Computed values

r2SCAN meta-GGA gives B2NP (P3m1) (at 8 GPa) a calculated lowest direct bandgap of 1.242 eV.

HSE06 hybrid DFT gives Ba4BiTe2Br (I4/mmm) an atomic volume of 43.6 Å3/atom.

vdW-DF3-opt2 gives Y2AsN (P4/mmm) a calculated band gap Eg of 0.00 eV.

BLYP gives Ag3Au2Zn (P4/mmm) (fixed Mg3Au2Zn cell) an average DOS within approximately ±0.2 eV of the Fermi level of 0.292 states/eV per atom.

DFT (PBEsol) predicts that Mg4BiPN6 (Cm) (remark: doubtful) has a reciprocal of the direction-averaged inverse hole effective mass of 1.530 m₀.

DFT (PBEsol) gives BaNa2SnS2Se2 (C2) an atomic volume of 27.6 Å3/atom.

When AgNCO (P21/m) is measured, the volume is 14.89 Å³/atom (diffraction). HSE06+D3 predicts that AgNCO (P21/m) has an atomic volume of 16.0 Å3/atom.

HISS gives ScTiW4 (F-43m) a calculated band gap Eg of 0.00 eV.

DFT-LDA gives Tl2NaInF6 (I4/m) (remark: doubtful: it includes the strain energy of another functional's geometry) a ΔHf of -2.44 eV per atom.

rVV10 gives InSiTe3 (P-31m) (uniaxial [1-100] strain of -2.4%) a min. optical phonon freq. at Γ (imag. as negative) of 27.16 cm-1.

HSE06 hybrid DFT predicts that MgTi2C (R3m) has an average DOS within approximately ±0.2 eV of the Fermi level of 0.453 states/eV per atom and an average vF of 4.123 10⁵ m/s.

r2SCAN+rVV10 predicts that Sn2Sc2Te5 (P-3m1) (remark: without LO-TO splitting) has a top zone-centre optical mode of 233 cm-1.

HSE06 hybrid DFT predicts that YInV2O8 (I-4) has a calculated band gap Eg of 3.58 eV.

HSE06+BSE gives BaBeSnO4 (Cm) a binding energy of the first direct exciton of 0.659 eV and a real part of the complex refractive index at 589 nm with excitonic effects of 1.945.

GAM predicts that BaPdSe (Cmcm) has an average DOS within approximately ±0.4 eV of the Fermi level of 0.067 states/eV per atom.

HSE06 hybrid DFT predicts that BaCaMg2 (P4/mmm) (remark: without LO-TO splitting) has a top zone-centre optical mode of 177 cm-1.

DFT (PBEsol) predicts that Mo2TaSi3 (Amm2) has an average DOS within approximately ±0.2 eV of the Fermi level of 0.505 states/eV per atom.

PET-OMAD-S (machine-learned potential) gives ScInN2 (R-3m) a ΔHf of -0.94 eV per atom.

mBEEF predicts that LaSrMg4 (F-43m) has a ΔHf of -0.09 eV per atom.

r2SCAN+SOC gives ScZrTi2Sb2 (I4mm) an atomic volume of 20.7 Å3/atom.

B1WC gives Zn4TeSe3 (P-43m) a calculated band gap Eg of 1.94 eV.

DFT (PBEsol) predicts that SnPtS4 (P2/m) has a bulk modulus of 93 GPa.

DFT (PBEsol) gives Pd2Si (I4/mmm) an average DOS within approximately ±0.2 eV of the Fermi level of 0.329 states/eV per atom, an average vF of 8.289 10⁵ m/s, an isotropic shear modulus μ (Hill approximation) of 55.79 GPa, an aggregate Young's modulus Y (VRH) of 152.4 GPa, a Poisson's ratio νH in the Hill approximation of 0.365 and a longitudinal sound velocity vl (polycrystalline) of 5.216 km s⁻¹.

DFT (PBEsol) gives AgCuMgSnTe4 (I-4) (remark: without LO-TO splitting) a top zone-centre optical mode of 253 cm-1.

Experiment gives Al0.5In0.5N (alloy, wurtzite, P63mc) an optical gap of 2.56 eV (film, sputtered on sapphire, degenerate n-type 10^20-10^21 cm-3, Burstein-Moss shifted). DSH predicts that InAlN2 (P3m1) (+1.5% [0001] uniaxial strain, lateral dimensions fixed) has a calculated band gap Eg of 1.71 eV.

r2SCAN meta-GGA gives Nb5Mo3C4 (Cm) a ΔHf of -0.45 eV per atom.

HSE06 hybrid DFT predicts that TaIr (P4/mmm) has a Debye temperature from elastic constants of 328.0 K.

Experiment gives Nb3Si (Pm-3m) a volume of 18.79 Å³/atom (diffraction). optB86b-vdW gives A15 Nb3Si (Pm-3n) an atomic volume of 16.5 Å3/atom.

r2SCAN meta-GGA gives BaMgNF (P4/nmm) an atomic volume of 16.9 Å3/atom.

r2SCAN meta-GGA predicts that CaO3 (Aea2) has a reciprocal of the direction-averaged inverse hole effective mass of 1.984 m₀.

HSE06+D3(BJ) predicts that vulcanite CuTe (biaxially strained by +4.5% in the (001) plane) has a calculated band gap Eg of 0.00 eV.

HISS gives Cd2Hg2ZnS5 (R3m) a calculated lowest direct bandgap of 1.598 eV.